Computed values

Compound	Symmetry	System	Theory	Result	experiment
alpha-quartz GeO₂	P3₂21	(0001) in-plane biaxial strain of +2.4%, no out-of-plane cell relaxation	DFT-PBE	frequency of the lowest Γ-point optical mode (negative values denote imaginary frequencies) 103.2 1/cm; orientationally averaged electronic relative permittivity ε_r,∞ 3.058; n_∞ (orientational average) 1.749; double refraction (n_e − n_o) 0.020	unstrained GeO2 (P42/mnm): electronic permittivity = 4.1 (in the basal plane); unstrained GeO2 (hexagonal, P3121): size of the birefringence = 0.04; unstrained GeO2 (quartz, P3121): refractive index = 1.735
Cd₄ZnSe₄Te	R3m	-	MACE-MPA-0+D3(BJ) (machine-learned potential)	frequency of the lowest Γ-point optical mode (negative values denote imaginary frequencies) 20.11 1/cm	-
ordered CdSe₀.₅Te₀.₅	R3m	(0001) in-plane biaxial strain of +1.2%	PET-OMat-S+D3(BJ) (machine-learned potential)	frequency of the lowest Γ-point optical mode (negative values denote imaginary frequencies) 27.03 1/cm	-
MoS₂	-	2D form, uniaxial ε = -0.5% along the shortest lattice translation	non-SCC DFTB+LJ (tight binding)	frequency of the lowest Γ-point optical mode (negative values denote imaginary frequencies) 479.4 1/cm	-
Li2LuInO4	I-4m2	on the lattice of Li2ScInO4	DFT-r2SCAN	frequency of the lowest Γ-point optical mode (negative values denote imaginary frequencies) 94.35 1/cm	-
ordered MoSe₀.₅S₁.₅	-	2D form, both in-plane lattice constants changed by +1.6%	DFT (LDA)	frequency of the lowest Γ-point optical mode (negative values denote imaginary frequencies) 135.6 1/cm	-
defect chalcopyrite HgGa₂Se₄	-	-	DFT-PBEsol	frequency of the lowest Γ-point optical mode (negative values denote imaginary frequencies) 49.57 1/cm	-
PbMgSSe	Pmm2	-	DFT-PBE	frequency of the lowest Γ-point optical mode (negative values denote imaginary frequencies) 67.41 1/cm	-
Pb2ZrRuO6	C2/m	-	SevenNet-0 (machine-learned potential)	frequency of the lowest Γ-point optical mode (negative values denote imaginary frequencies) 21.23 1/cm	-
TiWGe₂	Pmm2	-	PET-OMat-S (machine-learned potential)	frequency of the lowest Γ-point optical mode (negative values denote imaginary frequencies) 123.2 1/cm	-
PbSi₄C₅	I4̄	-	DFT-PBEsol	frequency of the lowest Γ-point optical mode (negative values denote imaginary frequencies) 183.9 1/cm; orientationally averaged electronic relative permittivity ε_r,∞ 8.634; n_∞ (orientational average) 2.938; double refraction (n_e − n_o) 0.020	-
Cs3AgO	P63/mmc	-3% biaxial strain in the (10-10) plane, other dimensions held	DFT-PBEsol	frequency of the lowest Γ-point optical mode (negative values denote imaginary frequencies) 21.65 1/cm; orientationally averaged electronic relative permittivity ε_r,∞ 5.788; n_∞ (orientational average) 2.406	-
YCd₄BiO₄	P4/mmm	-	DFT-PBE	frequency of the lowest Γ-point optical mode (negative values denote imaginary frequencies) 11.92 1/cm	-
Al₄PAs₂Sb	Pm	-	GFN1-xTB (tight binding)	frequency of the lowest Γ-point optical mode (negative values denote imaginary frequencies) -34.76 1/cm	-
WSiC2	P63mc	-2% biaxial strain in the (0001) plane	MACE-MPA-0 (machine-learned potential)	frequency of the lowest Γ-point optical mode (negative values denote imaginary frequencies) 66.19 1/cm	-
GeSi₄C₇	P6̄	-	PBE+D3(BJ)	frequency of the lowest Γ-point optical mode (negative values denote imaginary frequencies) -91.34 1/cm	-